magnesium boron nitride (Mg3BN3) in P4/mmm, tetragonal, at 10 GPa by DFT-r2SCAN (remark: doubtful: two programs disagree under PBEsol) => C12 53.67 GPa
YNi2Ga4 in I4/mmm, tetragonal by DFT-PBEsol (remark: without LO-TO splitting) => highest phonon wavenumber at q = 0 (without LO–TO splitting) 266 cm⁻¹
Fe2Zn3 in P-3m1, trigonal by optB88-vdW => density of states N(E) averaged over approximately E_F ± 0.2 eV 0.744 states/eV per atom, degree of spin polarisation around E_F -41.98 %, largest single-site spin moment (m_max) 2.086 μB
ordered CdS0.5Se0.5 in I4_1/amd, tetragonal, +1.5% biaxial strain in the (001) plane by TM => strain energy per atom 3.733 meV per atom, direction-averaged in-plane stress σ_ip (positive for tension) 2.046 GPa
Mn2IrSn in F-43m, cubic by WC (remark: not the ground state) => magnetic moment per atom 1.8 Bohr magnetons per atom [expt.: Mn2IrSn (inverse tetragonal Heusler, I-4m2): saturation moment per atom 0.375 μB (1.8 K, SQUID magnetometry)]
Zn2HgSbI3 in Pm, monoclinic by DFT-HSE06 => volume 39 A^3/atom
KLi2Sb in R3m, rhombohedral by DFT-HSE06 => volume 30 A^3/atom
Ca2ZrFeO6 in Fm-3m, cubic, on the lattice of Ba2ZrFeO6 by vdW-DF => density of states N(E) averaged over approximately E_F ± 0.2 eV 0.474 states/eV per atom, degree of spin polarisation around E_F -23.11 %, largest single-site spin moment (m_max) 2.730 μB